Simulation summary

When AgInSe2 (I-42d) is measured, the volume is 27.27 Å³/atom (diffraction). PET-OMAD-S (machine-learned potential) gives rhombohedral silver indium diselenide [R-3m, no. 166] an atomic volume of 22 A^3/atom.

vdW-DF-C09 gives trigonal WPtSe2Te2 [P-3m1, no. 164] an atomic volume of 23 A^3/atom.

MACE-MPA-0 (machine-learned potential) predicts that monoclinic intermetallic K4CdZnSn2 [C2/m, no. 12] has an atomic volume of 37 A^3/atom.

In the lab, C16H14IN3O2 (P1) shows a volume of 10.90 Å³/atom (293 K, diffraction). rVV10 predicts that triclinic C16H14IN3O2 [P1, no. 1] (remark: doubtful: the cell isn't fully relaxed) has an atomic volume of 10 A^3/atom.

r2SCAN gives orthorhombic Zr3SiO [Cmcm, no. 63] an atomic volume of 17 A^3/atom.

r2SCAN gives tetragonal TiNbW2Ru4Co8 [I4mm, no. 107] an atomic volume of 12 A^3/atom.

Experimentally, C14H8O2 (P21/c) has a volume of 9.75 Å³/atom (162 K, diffraction). HSE06+D3 gives monoclinic C14H8O2 [P21/c, no. 14] an atomic volume of 10 A^3/atom.

SevenNet-l3i5 (machine-learned potential) predicts that cubic yttrium zirconate [Fd-3m, no. 227] (uniaxial strain ε = +2.4% along [001]) has an atomic volume of 14 A^3/atom.

PET-OMat-S+D3(BJ) (machine-learned potential) gives C6H4ClNO [P21] (at 0.5 GPa) (remark: doubtful: it relaxed to a cell whose proportions differ from the given one's by over 8%) an atomic volume of 11 A^3/atom.

PET-OMat-S (machine-learned potential) predicts that monoclinic intermetallic Pd5Ag [C2/m, no. 12] (+2% isotropic strain within the (001) plane) has an atomic volume of 16 A^3/atom.

r2SCAN gives cubic copper(I) tetracyanoborate [P-43m, no. 215] (+1% isotropic strain within the (110) plane) an atomic volume of 16 A^3/atom.

When unstrained Ru (P63/mmc) is measured, the volume is 13.55 Å³/atom (diffraction). HSE06 gives hcp Ru [P63/mmc] (-0.8% biaxial strain in the (0001) plane) an atomic volume of 13 A^3/atom.

As measured, unstrained YN (Fm-3m) has a volume of 14.65 Å³/atom (diffraction). MACE-MPA-0 (machine-learned potential) gives rock-salt YN [Fm-3m] (+1.5% uniaxial strain along [001]) an atomic volume of 15 A^3/atom.

EAM (force field) predicts that tetragonal intermetallic Ag7Cu [I4/mmm, no. 139] has an atomic volume of 17 A^3/atom.

PBEsol predicts that tetragonal intermetallic Fe5Co2Pt2Ni [P4mm, no. 99] (+2.4% isotropic strain within the (100) plane) has an atomic volume of 12 A^3/atom.

HSE06 gives Hg2Cd6S7Se [P3m1] an atomic volume of 26 A^3/atom.

CHGNet 0.3.0 (machine-learned potential) predicts that tetragonal intermetallic Sc3CoPt2 [P4/mmm, no. 123] (remark: doubtful: it relaxed to a cell whose proportions differ from the given one's by over 8%) has an atomic volume of 17 A^3/atom.

PBEsol gives monoclinic intermetallic Ti5Ir [C2/m, no. 12] an atomic volume of 16 A^3/atom.

rev-vdW-DF2 predicts that monoclinic HfTaS3Se [Cm, no. 8] has an atomic volume of 21 A^3/atom.

MACE-MPA-0 (machine-learned potential) predicts that cubic potassium zirconium tantalum sulfide K2ZrTaS6 [Fm-3m, no. 225] has an atomic volume of 25 A^3/atom.

MACE-MPA-0 (machine-learned potential) gives tetragonal MgBeSi2As4 [I-4, no. 82] (-1% isotropic strain within the (001) plane) an atomic volume of 22 A^3/atom.

PBEsol gives monoclinic TiSn3S6Se2 [C2, no. 5] (-0.8% isotropic strain within the (100) plane) an atomic volume of 23 A^3/atom.

HSE06 gives trigonal magnesium cadmium sulfide MgCdS2 [P3m1, no. 156] (-1% isotropic strain within the (10-10) plane) an atomic volume of 24 A^3/atom.

MEAM (force field) predicts that tetragonal intermetallic CrFe2Ni5 [I4/mmm, no. 139] has an atomic volume of 11 A^3/atom.